Computed values

Within GFN1-xTB (tight binding), Ti₄WC₅ [R3̄m] is found to have a volume of 9.5 Å³ per atom.
When NbS (P-6m2) is measured, the volume is 15.55 Å³/atom (diffraction). NbS [P-6m2] was studied in PET-OMat-S (machine-learned potential), where its volume equals 15.8 Å³ per atom.
Within PBE+D3(BJ), W₃MoSe₃Te₅ [Pm] (-0.8% uniaxial strain parallel to [010]) is found to have a volume of 22.9 Å³ per atom.
Within PET-OMAD-S (machine-learned potential), SiPb [I4̄m2] is found to have a volume of 23.6 Å³ per atom.
In experiments on SrFeO2 (P4/mmm), the volume is 13.84 Å³/atom (diffraction). infinite-layer SrFeO₂ [P4/mmm] was studied in SevenNet-l3i5 (machine-learned potential), where its volume equals 14.4 Å³ per atom.
In the lab, Cu2NiSn (Fm-3m) at ambient pressure shows a volume of 13.26 Å³/atom (diffraction). Cu2NiSn [F-43m] (at 15 GPa) was studied in PBE, where its volume equals 12.8 Å³ per atom.
Within r²SCAN, NbAl3 [Cmmm] is found to have a volume of 16.2 Å³ per atom.
As measured, LaAs (Fm-3m) has a volume of 29.09 Å³/atom (diffraction). lanthanum arsenide (LaAs) [F4̄3m] was studied in LDA, where its volume equals 37.0 Å³ per atom.